Crystal  Space group  System  Functional  Remark  Result  lab value
Tl4O5Te  I4/m, no. 87  -  r2SCAN meta-GGA  -  heat of formation -0.99 eV atom⁻¹  -
Cr4Cu2CN  Pmm2, no. 25  -  vdW-DF-C09  -  magnetic moment 0.00 μ_B/atom  -
Y2RePt3Si4  P-4m2, no. 115  +4.5% equibiaxial strain in (001), other strain components zero  PET-MAD-S 1.6 (machine-learned potential)  -  elastic strain energy 62.49 meV atom⁻¹; mean in-plane stress σ_∥ (positive = tensile) 12.18 GPa  -
CaNi2AlGa  I-4m2, no. 119  -  BEEF-vdW  -  density of states within about 0.2 eV of the Fermi energy 0.597 states/eV per atom  -
TiTaMn4  F-43m  -  r2SCAN meta-GGA  doubtful  heat of formation -0.06 eV atom⁻¹  -
Ti2Cu3  P4/nmm  +3.6% biaxial strain in the (001) plane, other dimensions held  HSE06 hybrid DFT  -  density of states within about 0.2 eV of the Fermi energy 0.326 states/eV per atom; spin polarisation in the vicinity of the Fermi level -0.67 %; highest spin magnetic moment among all atomic sites 0.510 Bohr magnetons; elastic strain energy 32.19 meV atom⁻¹; mean in-plane stress σ_∥ (positive = tensile) 9.461 GPa  -
Ni4In2Sn  R-3m  -  vdW-DF-cx  doubtful: it includes the strain energy of another functional's geometry  heat of formation 0.22 eV atom⁻¹  -
ordered Mg0.2Cd0.8Se0.4Te0.6  R3m, no. 160  -  r2SCAN meta-GGA  -  calculated E_g (direct) 0.818 eV  -
Ru4Co  Immm, no. 71  -  PET-OMat-S (machine-learned potential)  -  volume per atom 13.2 Å^3/atom  -
BaHfSe3  Amm2, no. 38  -  WC  doubtful: the gap is so narrow that the bands may be inverted  hole effective mass m_h* harmonically averaged over directions 0.453 m_e  -
Hf2Co2Au  P4/mbm, no. 127  -  DFT (PBEsol)  -  heat of formation -0.46 eV atom⁻¹  -
Ba2LaTaO6  P2_1/c, no. 14  shear strain of +6.75% between the [001] and [010] directions  DFT (PBEsol)  -  average electron effective mass 0.81 m_e  -
AgGaTe2  P-4m2, no. 115  -  optB86b-vdW  -  bulk modulus B_0 45 GPa  AgGaTe2 (I-42d): bulk modulus 41.2 GPa (by x-ray diffraction under pressure, on a powder)
NbRuCo4  F-43m, no. 216  -  rSCAN  -  density of states within about 0.2 eV of the Fermi energy 0.780 states/eV per atom; spin polarisation in the vicinity of the Fermi level -37.69 %; highest spin magnetic moment among all atomic sites 1.813 Bohr magnetons  -
A15 V3Ga  -  ferromagnetically ordered  r2SCAN meta-GGA  doubtful  highest spin magnetic moment among all atomic sites 0.431 Bohr magnetons  -
C10H6N4O4  Fmmm  at 1 GPa  rVV10  without LO-TO splitting  highest phonon wavenumber at q = 0 (without LO–TO splitting) 3133 cm-1  -
K3MoTe4  I-43m  -  DFT (PBEsol)  -  volume per atom 36.4 Å^3/atom  -
SrTiIrGa  F-43m, no. 216  -  SCAN  -  hole effective mass m_h* harmonically averaged over directions 0.480 m_e  -
TiVF6  I4/mmm, no. 139  -  DFT (PBEsol)  doubtful  hole effective mass m_h* harmonically averaged over directions 7.827 m_e  -
SnTa2Se4  C2/m, no. 12  -  PET-OMat-S (machine-learned potential)  without LO-TO splitting  highest phonon wavenumber at q = 0 (without LO–TO splitting) 245 cm-1  -
C8H8N2S2  C2/c, no. 15  3 GPa  r2SCAN+rVV10  doubtful  hole effective mass m_h* harmonically averaged over directions 1.694 m_e  -
TiCr2S6  C2/m, no. 12  +1.5% strain applied along the [010] axis  HSE06 hybrid DFT  -  calculated bandgap energy 0.00 eV  -
Zr2VN3  Immm  -  SevenNet-0 (machine-learned potential)  -  volume per atom 11.2 Å^3/atom  -
NbPdAg  I4mm, no. 107  cell parameters taken from ZrPdAg  WC  -  ⟨v_F⟩ 1.645 10⁵ m/s  -
ordered Al0.625Ga0.375As0.75Sb0.25  Cm, no. 8  -  r2SCAN meta-GGA  -  volume per atom 24.4 Å^3/atom  -
C10H2I2O2S2  P2_1/c, no. 14  3 GPa  r2SCAN+D3(BJ)  doubtful: two programs disagree under rVV10  average electron effective mass 2.23 m_e  -
Zr3Ir2Cu  Cmmm  -  HSE06 hybrid DFT  -  calculated bandgap energy 0.00 eV  -
ordered Mg0.5Hg0.5S0.75Te0.25  Pmmm, no. 47  -  r2SCAN meta-GGA  -  density 6.408 g/cc; average nearest-neighbor distance ⟨d_NN⟩ 2.711 Å; unit cell dimension a 3.876 Å; b-axis lattice constant 5.780 Å; length of lattice vector c 7.791 Å; average Mg-site bond length (6 nearest neighbors) 2.795 Å  -
Ir7Ga  Fm-3m, no. 225  -  r2SCAN meta-GGA  doubtful  density of states within about 0.2 eV of the Fermi energy 0.726 states/eV per atom  -
CdCoO2  P4/mmm, no. 123  -  vdW-DF2  without LO-TO splitting  highest phonon wavenumber at q = 0 (without LO–TO splitting) 406 cm-1  -
Hg3SnTe3S  Cm, no. 8  -  PET-OMAD-S (machine-learned potential)  -  volume per atom 26.6 Å^3/atom  -
Ti4FeAu  P4/mmm, no. 123  -  r2SCAN meta-GGA  -  density of states within about 0.2 eV of the Fermi energy 0.541 states/eV per atom  -